Calculated properties

trigonal CaMg2N2 (calcium magnesium nitride) (P-3m1), (0001) in-plane biaxial strain of -0.8%
functional: GGA-PBEsol
single-crystal elastic constant C33: 175.6 GPa
single-crystal elastic constant C44: 93.66 GPa
elastic strain energy: 1.368 meV per atom
average in-plane stress (σxx + σyy)/2 (tensile > 0): -2.074 GPa
Voigt-Reuss-Hill Poisson ratio ν_VRH: 0.215
polycrystalline longitudinal elastic wave velocity vl: 8.494 km/s

BeTe (F-43m), at 4 GPa
functional: PET-OMAD-S (machine-learned potential)
Hill shear modulus: 40.75 GPa
modulus of elasticity (Hill average): 103.3 GPa
single-crystal elastic constant C11: 111.3 GPa
single-crystal elastic constant C12: 55.65 GPa
single-crystal elastic constant C44: 52.59 GPa
Voigt-Reuss-Hill Poisson ratio ν_VRH: 0.268
measured: BeTe (F-43m): C11 = 89 GPa (film, Raman frequencies of folded acoustic phonons)

rhombohedral ScYN2 (R3m)
functional: r²SCAN+rVV10
calculated Eg: 2.55 eV

B1 zirconium monocarbide, pressure: 16 GPa
functional: PW91
N(E) within ~0.2 eV of EF: 0.145 states/eV per atom

rhombohedral Nb3W3Al2 (R32)
functional: PET-OMAD-S (machine-learned potential)
formation energy from the elements: -0.10 eV/atom

tetragonal MoIrCo2 (P4/mmm), same cell size and shape as TaIrCo2
functional: GGA-PBE
N(E) within ~0.2 eV of EF: 0.889 states/eV per atom
Fermi-surface average of vF: 2.786 10⁵ m/s
spin polarization ratio near the Fermi energy: 3.66 %
largest local magnetic moment (spin contribution): 0.571 μ_B

rhombohedral RbO3F (R3m)
functional: SevenNet-l3i5+D3(BJ) (machine-learned potential)
volume per atom: 22.0 Å³ per atom

antifluorite dipotassium sulfide, +2% uniaxial strain parallel to [111]
functional: GGA-PBEsol
remark: without LO-TO splitting
maximum zone-center phonon frequency (no LO-TO splitting): 167 cm^-1

auricupride (AuCu3)
functional: GGA-PBEsol
volume per atom: 12.8 Å³ per atom
measured: volume = 13.08 Å³/atom (diffraction)

antifluorite rubidium sulphide (Fm-3m)
functional: GW (G₀W₀@PBE)
calculated Eg: 3.55 eV

cubic NaAg2Sb (Fm-3m)
functional: GGA-PBEsol
lowest optical phonon frequency at Γ (imaginary shown as negative): 71.34 cm^-1

cubic lutetium dihydride
functional: PET-OMAD-S (machine-learned potential)
incompressibility: 109 GPa

TiHfCO (P4/mmm), on the lattice of TiHfCN
functional: GGA-PBEsol
ab-plane electron-phonon resistivity at room temperature: 18.79 μΩ-cm
phonon contribution to the c-axis resistivity at room temperature: 23.71 μΩ-cm
electron-phonon coupling strength λ: 0.704
300 K electron mean free path: 4.393 nm

Zn2SeTe (P-4m2), at 2 GPa
functional: PBE0@PBE
calculated smallest direct gap: 2.704 eV
measured: ZnSe0.5Te0.5 (alloy, F-43m) at ambient pressure: band gap = 2.3 eV

half-Heusler LiInSi
functional: GGA-PBEsol
remark: doubtful: the gap is so narrow that the bands may be crossed or inverted
calculated Eg: 0.09 eV

cubic Al3GaSb4 (P-43m)
functional: GGA-PBEsol
polycrystalline longitudinal elastic wave velocity vl: 4.517 km/s
speed of sound (shear waves, polycrystal): 2.542 km/s
elastic-constant Debye temperature TD: 273.6 K

tetragonal HfSiSe (hafnium silicon selenide) (P4/nmm)
functional: LDA
volume per atom: 17.2 Å³ per atom
measured: volume = 18.27 Å³/atom (diffraction)

3C-carborundum, pressure: 15 GPa
functional: GFN1-xTB (tight binding)
volume per atom: 10.6 Å³ per atom
measured: SiC (F-43m) at ambient pressure: volume = 10.35 Å³/atom (diffraction)

MoHfC2 (P-3m1)
functional: PET-OMAD-S (machine-learned potential)
incompressibility: 265 GPa

AlCu3 (P-6m2)
functional: GGA-PBE
formation energy from the elements: -0.06 eV/atom
measured: AlCu3 (phase not stated): formation enthalpy = -16.8 kcal/mol (298 K)

hexagonal ZnSe (zinc(II) selenide) (P63/mmc)
functional: optB88-vdW
remark: doubtful
N(E) within ~0.2 eV of EF: 0.064 states/eV per atom

trigonal In2AlN3 (P3m1)
functional: GGA-PBEsol
Hill shear modulus: 64.05 GPa
modulus of elasticity (Hill average): 168.4 GPa
single-crystal elastic constant C11: 250.1 GPa
single-crystal elastic constant C12: 101.5 GPa
single-crystal elastic constant C13: 88.22 GPa

antifluorite disodium sulfide (Fm-3m)
functional: GGA-PBEsol
calculated Eg: 2.41 eV

cubic HfNiGe (F-43m)
functional: WC
calculated smallest direct gap: 1.213 eV

cubic AgAl (P213)
functional: GGA-PBE
volume per atom: 17.2 Å³ per atom
measured: AgAl (R-3m): volume = 17.18 Å³/atom (diffraction)

trigonal AlB2N2P (P3m1)
functional: LAK
remark: doubtful
hole effective mass (harmonic mean over directions): 0.366 m_e

cubic ZrTi3N4 (Pm-3m)
functional: LDA
formation energy from the elements: -2.12 eV/atom

zinc-blende ZnTe
functional: GGA-PBEsol
unit-cell edge length a: 6.064 Å
density: 5.747 g/cc
mean NN distance: 2.626 Å
measured: a = 6.1 Å (300 K), density = 5.636 g/cm³ (300 K)

rock-salt TiC (Fm-3m), -0.8% biaxial strain in the (001) plane
functional: MEAM (force field)
elastic strain energy: 2.581 meV per atom
average in-plane stress (σxx + σyy)/2 (tensile > 0): -4.870 GPa

hexagonal NbN (niobium mononitride) (P-62m)
functional: PET-MAD-S 1.6 (machine-learned potential)
volume per atom: 11.5 Å³ per atom
measured: NbN (Fm-3m): volume = 10.57 Å³/atom (diffraction)

hcp magnesium metal (P63/mmc)
functional: PET-OMAD-S (machine-learned potential)
Hill shear modulus: 19.65 GPa
modulus of elasticity (Hill average): 49.77 GPa
single-crystal elastic constant C11: 62.88 GPa
single-crystal elastic constant C12: 25.18 GPa
single-crystal elastic constant C13: 18.93 GPa
single-crystal elastic constant C33: 67.71 GPa
measured: shear modulus = 17.4 GPa (hcp), Young's modulus = 45 GPa (hexagonal), C11 = 59.7 GPa (experimental value quoted from the AIP Handbook), C12 = 26.12 GPa (hexagonal, single crystal, 298 K), C13 = 21.7 GPa (single crystal, 298 K, adiabatic, ultrasonic pulse), C33 = 61.5 GPa (hexagonal, single crystal, 298 K, adiabatic)

AlB2-type tantalum diboride
functional: GGA-PBEsol
N(E) within ~0.4 eV of EF: 0.319 states/eV per atom
Hill shear modulus: 213.2 GPa
modulus of elasticity (Hill average): 523.3 GPa
single-crystal elastic constant C11: 628.4 GPa
single-crystal elastic constant C12: 147.4 GPa
single-crystal elastic constant C13: 212.3 GPa
measured: shear modulus = 228 GPa (powder), Young's modulus = 478 GPa (ceramic, 298 K, extrapolated to zero porosity)